DFT results

When CaGeF6 (space group Fm-3m) is calculated with r²SCAN+rVV10, the calculated band gap is 7.33 eV.
We ran optB86b-vdW on Y4Te2Br3 (space group P-3m1) and found that its atomic volume is 29.0 A^3/atom.
When VNb3 (space group Fm-3m) is calculated with r2SCAN meta-GGA, the calculated band gap is 0.00 eV.
When AlAu15Ag40 (space group P1) is calculated with r2SCAN meta-GGA, the heat of formation is -0.05 eV per atom.
When LiHoGe (space group P-62m) is calculated with r2SCAN meta-GGA, the atomic volume is 20.0 A^3/atom.
When the (321) surface of Sc4Ir7Ga6 (space group Im-3m) is calculated with r²SCAN+rVV10, the surface energy σ is 2.09 J/m^2.
When WCo2B4 (space group Immm) is calculated with r2SCAN meta-GGA, the bulk modulus B is 333 GPa.
We ran r2SCAN meta-GGA on Co4Fe3Mn (space group Im-3m) and found that its maximum local moment m_max is 3.30 μB, its μ_0M_s is 2.39 T, its absolute DOS spin polarization at EF is 63 % and its energy of the lowest non-ferromagnetic order relative to the ferromagnetic state is 198 meV per magnetic atom.
When Ga2S3 (0001) (space group R-3m) is calculated with r²SCAN+rVV10, the surface energy σ is 0.15 J/m^2.
When Bi3Ru3O11 (space group Pn-3) is calculated with r2SCAN meta-GGA, the atomic volume is 11.9 A^3/atom. Measurements on it find a volume of 11.84 Å³/atom (diffraction).
We ran r2SCAN meta-GGA on RuMg3O6 (3-2-12) (space group R-3) and found that its surface energy σ is 1.09 J/m^2.
When AlZr3O (space group Cmcm) is calculated with r²SCAN+rVV10, the bulk modulus B is 149 GPa.
When Zr7RhBa16O32 (space group P4/mmm) is calculated with r²SCAN0, the heat of formation is -3.27 eV per atom.
When BiSbS3 (space group Pnma) is calculated with the study of doping limits (r²SCAN+rVV10, against HSE06's band edges), the p-type doping limit relative to the valence band maximum is 0.30 eV and the CBM energy minus n-type Fermi-level pinning energy is 0.35 eV.
When ScSb24As7S48 (space group Cm) is calculated with r²SCAN+D4, the bulk modulus B is 25 GPa.
When InSiS3 (space group P-31m) is calculated with optB86b-vdW, the density ρ is 3.63 g/cm3 and the energy above the lowest-energy combination of other phases is 2 meV/atom.
We ran r2SCAN meta-GGA on beta-AgK2F4 and found that its atomic volume is 17.8 A^3/atom. Experimentally, AgK2F4 (Cmce) has a volume of 17.95 Å³/atom (200 K, diffraction).
We ran r2SCAN meta-GGA on AlFe14Mn (110) (space group Cmmm) and found that its surface energy σ is 2.47 J/m^2.
When CaRb4Br6 (space group R-3c) is calculated with r2SCAN meta-GGA, the shear modulus G is 8 GPa and the Young's modulus (Y) is 20 GPa.
We ran r2SCAN meta-GGA on Zr4BN3 (space group Cmmm) and found that its total magnetic moment per atom is 0.00 Bohr magnetons per atom.
We ran HSE06 hybrid DFT on Rh4Mn3LaO12 (space group Im-3) and found that its atomic volume is 10.5 A^3/atom.
When CaSiO3 (space group Imma) is calculated with HSE06 hybrid DFT, the atomic volume is 9.1 A^3/atom. In the lab, CaSiO3 (P-1) shows a volume of 13.26 Å³/atom (diffraction).
When Hf2CdN3 (space group Pnma) is calculated with r2SCAN meta-GGA, the shear modulus G is 126 GPa and the Young's modulus (Y) is 319 GPa.
We ran r²SCAN+rVV10 on Mg6GeO8 (space group Fm-3m) and found that its total magnetic moment per atom is 0.00 Bohr magnetons per atom.